PET-OMat-S (machine-learned potential) run on GaIn4As3Sb2 (R3m) (remark: without LO-TO splitting) finished: highest optical phonon frequency at Γ = 230 1/cm
PET-OMat-S (machine-learned potential) run on MgGa2 (P6/mmm) finished: lowest optical-branch frequency at the BZ center (negative for an imaginary mode) = 65.68 1/cm
SevenNet-l3i5+D3(BJ) (machine-learned potential) run on Hg2Br3I (Cm) finished: modulus of rigidity (Hill average) = 4.87 GPa, Hill Young's modulus E_H = 12.37 GPa, polycrystalline Poisson's ratio ν (Hill average) = 0.271
HSE06 run on Mg5S4Te (I-4m2), +0.75% (001) biaxial strain finished: ε_zz (z normal to the (001) plane) = -1.110 %
PBEsol run on Li6SbAs (P-6m2), 1/1 SL finished: E_f = -0.7 eV atom⁻¹
HSE06 run on HfZrTaN3 (C2/c) finished: average volume per atom = 11 Å³/atom
optB86b-vdW run on GeSb2Te4 (R3m) finished: average volume per atom = 32 Å³/atom
SevenNet-l3i5 (machine-learned potential) run on CdMgS2 (P4/mmm) finished: lowest optical-branch frequency at the BZ center (negative for an imaginary mode) = 69.50 1/cm
r2SCAN run on CdHg3Te4 (R3m), P = 1 GPa finished: average volume per atom = 35 Å³/atom
PBEsol run on Sn3Si6C (Imm2), +3% (001) biaxial strain finished: maximum distance from C to its first-shell neighbors = 2.327 Å, ε_zz (z normal to the (001) plane) = -2.728 %
r2SCAN run on RbZnI3 (Cmc21) finished: maximum phonon frequency at Γ (simulation cell) = 194.4 1/cm
SevenNet-0 (machine-learned potential) run on PdAuAgIn (I-4m2), -1.2% (100) biaxial strain (remark: without LO-TO splitting) finished: highest optical phonon frequency at Γ = 137 1/cm
r2SCAN+D3(BJ)-ATM run on MgCdZnS3 (Cm) finished: low-frequency dielectric constant = 8
PBEsol run on LuSc2Ga2N5 (R-3m) finished: effective mass of electrons = 0.40 mₑ
r2SCAN run on PbSnTe2 (R3m), +2.4% axial strain in the [1-100] direction (remark: without LO-TO splitting) finished: highest optical phonon frequency at Γ = 137 1/cm; vs experimental value: unstrained Pb0.5Sn0.5Te (alloy, cubic rocksalt, Fm-3m): highest zone-centre phonon 29.04 cm⁻¹ (5 K, inelastic neutron scattering)
MS-PBEl run on Ta2V3Re (R-3m) finished: calculated energy gap = 0.0 eV
PBEsol run on InAl2N3 (P-3m1), P = 6 GPa finished: calculated energy gap = 2.6 eV
HSE06 run on Mg3CdS4 (P-4m2) (remark: without LO-TO splitting) finished: highest optical phonon frequency at Γ = 398 1/cm
MACE-MPA-0 (machine-learned potential) run on Hg4STe3 (C2/m) finished: E_f = 0.0 eV atom⁻¹
PBEsol run on V2CuS4 (Imm2), P = 20 GPa finished: density of electronic states g(E) within roughly 0.2 eV on either side of the Fermi level = 0.610 states/eV per atom
LDA run on Ca2SiS4 (Ama2) (remark: doubtful: it includes the strain energy of another functional's geometry) finished: E_f = -1.7 eV atom⁻¹
r2SCAN+rVV10 run on MoCu2Al (Cmmm) finished: average volume per atom = 13 Å³/atom
SOGGA run on SrMgSb (I4/mmm), at 2 GPa (remark: without LO-TO splitting) finished: highest optical phonon frequency at Γ = 244 1/cm
HSE06+BSE run on MgSiO3 (Cmcm), lattice fixed to that of MgGeO3 finished: RI at 589 nm (incl. excitons) = 1.828; vs experimental value: unstrained MgSiO3 (clinoenstatite, P21/c): refractive index 1.654 (at 589 nm)